DFT results

Fe$_2$PBr (space group R$\bar{3}$m), under 6 GPa pressure; DFT (PBEsol); mean atomic volume: 13.8 Å3/atom
Y2VCrO6 (space group P4/mmm), on the lattice of Nd2VCrO6; DFT (PBE); density of electronic states g(E) within roughly 0.2 eV on either side of the Fermi level: 0.392 states/eV per atom; spin polarisation in the vicinity of the Fermi level: 56.93 %; largest local magnetic moment (spin contribution): 2.604 μ_B
Ga$_2$Al$_2$GeO$_8$ (space group C2/m), uniaxial strain ∥ [001]: +2.4%, transverse dimensions constant; DFT (PBE); effective mass of electrons: 0.31 mₑ
lanthanum yttrium oxide (LaYO$_3$) (space group P3m1); DFT (r2SCAN) (remark: doubtful: it includes the strain energy of another functional's geometry); ΔE$_f$: -3.79 eV atom⁻¹
Ge$_2$MoCrTe$_6$, 2D sheet, both in-plane lattice constants changed by -1%; DFT (PBE); electron affinity χ: 4.80 eV
HfTiGe$_2$Si$_2$ (space group F222); CHGNet 0.3.0 (machine-learned potential); mean atomic volume: 16.5 Å3/atom
rutile titania (space group P4$_2$/mnm); DFT (PBEsol); hole conductivity effective mass (directional harmonic mean): 3.378 mₑ [observed: TiO2 (anatase, I41/amd): hole mass = 0.8 m_e (298 K)]
ZrSnSe$_2$Te$_2$, 2D sheet, both in-plane lattice constants changed by -1.5%; DFT (PBEsol); density of electronic states g(E) within roughly 0.2 eV on either side of the Fermi level: 0.257 states/eV per atom; strain-induced change in total energy: 4.332 meV/atom; average in-plane stress (tensile positive): -1.035 N/m
Sc$_2$O$_2$Se (space group I4/mmm); DFT (LDA); B$_0$: 116 GPa
SrCd$_2$As$_2$ (space group P$\bar{3}$m1); DFT (PBE); ΔE$_f$: -0.64 eV atom⁻¹
PbSnSTe (space group P4/mmm), under 2 GPa pressure; optB88-vdW; mean atomic volume: 30.2 Å3/atom
TiCrS$_3$ (space group R3c); DFT (PBE); calculated density: 3.812 g/cc; avg. NN distance r$_{NN}$: 2.394 Å; a: 5.959 Å; unit-cell edge length c: 16.66 Å; mean bond length between the S site and its 4 nearest neighbours: 2.417 Å
La$_4$Co$_3$O$_{10}$ (space group I4/mmm); DFT (PBEsol); ΔE$_f$: -2.52 eV atom⁻¹
gadolinium scandate (GdScO$_3$) (space group P3m1); MACE-MPA-0 (machine-learned potential); wavenumber of the lowest-lying optical phonon at the Brillouin zone centre (negative if imaginary): 134.5 cm^-1
VSeTe, 2D sheet; MACE-MPA-0 (machine-learned potential); ΔE$_f$: -0.53 eV atom⁻¹
SnZr$_2$GeO$_8$ (space group Pmm2); SevenNet-0 (machine-learned potential); ΔE$_f$: -2.34 eV atom⁻¹
NaCl-type tin(II) selenide; LAK; mean atomic volume: 29.5 Å3/atom [observed: volume = 27.27 Å³/atom (diffraction)]
ordered Cd$_{0.5}$Hg$_{0.5}$Br$_2$, 2D sheet, uniaxially strained in-plane by +3.2%, normal to a shortest lattice vector, remaining dimensions unchanged; DFT (PBE); avg. NN distance r$_{NN}$: 2.829 Å; vertical distance between the top and bottom atoms: 3.107 Å; shortest bond length from Br to its first coordination sphere: 2.815 Å; maximum distance from Br to its first-shell neighbors: 2.962 Å
tin(IV) selenide (SnSe$_2$) (space group P4$_2$/mnm); PBE+D3; mean atomic volume: 28.1 Å3/atom [observed: SnSe2 (P-3m1): volume = 25.64 Å³/atom (diffraction)]
Ag2MgHgAs2S6 (space group P1), +1.5% uniaxial strain along [100], other dimensions held; DFT (PBEsol); effective mass of electrons: 0.43 mₑ
YIn$_2$N$_3$ (space group P$\bar{3}$m1); DFT (r2SCAN); calculated bandgap: 1.44 eV
ZrMoC$_2$ (space group P4/mmm); revPBE; calculated bandgap: 0.00 eV
In3Ag5O4 (space group C2/m); DFT (PBEsol); density of electronic states g(E) within roughly 0.4 eV on either side of the Fermi level: 0.286 states/eV per atom
ordered Ga$_{0.375}$Al$_{0.625}$N (space group P3m1), 12% unlike-species pairs, P3m1 ordering; DFT (PBEsol); energy relative to the P3m1 ordering with 25% unlike pairs: -0.810 meV/atom